DFT results

The neutral O interstitial in F₆GaNiTl (P312) (cell size N_atoms = 27) was studied in LDA, where its calculated largest gap near EF equals 1.165 eV and its calculated gap between the highest occupied and lowest unoccupied levels equals 1.165 eV.
A substitutional Br impurity at the S site in 3R beta-CCuNS (R3m) (1/8 substitution) was studied in r²SCAN, where its calculated largest gap near EF equals 1.250 eV and its calculated gap between the highest occupied and lowest unoccupied levels equals 0.000 eV. In experiments on undoped CCuNS (beta, hexagonal (rhombohedral), R3m), the band gap is 3.6 eV (powder, UV-visible absorption).
Within HSEsol, HfSn3S2Se6 (P2/m) is found to have a calculated largest gap near EF of 0.252 eV and a calculated gap between the highest occupied and lowest unoccupied levels of 0.252 eV.
I substituting for Cl (site 2 of 3) in TcCl3 (R-3m) (1 in 18) was studied in DD-PBE0, where its calculated largest gap near EF equals 1.754 eV and its calculated gap between the highest occupied and lowest unoccupied levels equals 1.754 eV.
Within WC, a substitutional Cd impurity at the Al site in AlB₂BiO₆ (C2) (1/4 substitution) is found to have a calculated largest gap near EF of 3.775 eV and a calculated gap between the highest occupied and lowest unoccupied levels of 0.077 eV.
Within DD-r2SCANH, Cd₅S₈Se₂Zn₅ (Cm) is found to have a calculated largest gap near EF of 2.534 eV and a calculated gap between the highest occupied and lowest unoccupied levels of 2.534 eV.
Within HSE06, Cu₂S₄Tl₂Zr (C2/m) is found to have a calculated largest gap near EF of 1.055 eV and a calculated gap between the highest occupied and lowest unoccupied levels of 1.055 eV.
Within HSE06, GeF2 (P212121) is found to have a calculated largest gap near EF of 5.188 eV and a calculated gap between the highest occupied and lowest unoccupied levels of 5.188 eV.
A substitutional Na impurity at the Te site in α-O₂Te (doped with 25% sodium) was studied in GGA-PBEsol, where its calculated largest gap near EF equals 0.922 eV and its calculated gap between the highest occupied and lowest unoccupied levels equals 0.000 eV. In experiments on undoped O2Te (P41212), the optical gap is 3.5 eV.
Within r2SCAN+rVV10, F₄IrO₂Rb₂ (C2/m) is found to have a calculated largest gap near EF of 0.920 eV and a calculated gap between the highest occupied and lowest unoccupied levels of 0.223 eV.
A neutral Fe vacancy (site 2 of 2) in FeO₅PZn (P1̄) (cell size N_atoms = 32) was studied in HSE06, where its calculated largest gap near EF equals 1.792 eV, its calculated gap between the highest occupied and lowest unoccupied levels equals 1.792 eV, its total spin magnetic moment of the cell equals 4 μ_B and its largest local spin magnetic moment μ_spin equals 3.487 μ_B.
The neutral Ar interstitial in GaO₂Tl (Ima2) (cell size N_atoms = 32) was studied in DD-RSH-CAM+SOC, where its calculated largest gap near EF equals 2.952 eV and its calculated gap between the highest occupied and lowest unoccupied levels equals 2.952 eV.
Within HSE06+D3(BJ), a substitutional Se impurity at the Cl site in ClH₂I₃Y₂ (P3m1) (1/4 substitution) (remark: doubtful: the cell isn't fully relaxed) is found to have a calculated largest gap near EF of 2.990 eV, a calculated gap between the highest occupied and lowest unoccupied levels of 0.434 eV, a total spin magnetic moment of the cell of 1 μ_B and a largest local spin magnetic moment μ_spin of 0.548 μ_B.
Within LAK, a substitutional P impurity at the Se site in FSeY (P6₃/mmc) (1/8 substitution) (remark: doubtful: the cells may be in different spin or electronic states, so their differences needn't come from the stated change) is found to have a calculated largest gap near EF of 2.011 eV.
A substitutional Sb impurity at the Ag site in chalcopyrite AgGaSe₂ (1/8 substitution) was studied in HSE06, where its calculated largest gap near EF equals 0.464 eV and its calculated gap between the highest occupied and lowest unoccupied levels equals 0.459 eV. As measured, undoped AgGaSe2 (I-42d) has a band gap of 1.83 eV (polycrystal, 10 K, photoluminescence).
Ba₂O₇PV (Cm) was studied in HSE06, where its calculated largest gap near EF equals 5.046 eV and its calculated gap between the highest occupied and lowest unoccupied levels equals 5.046 eV.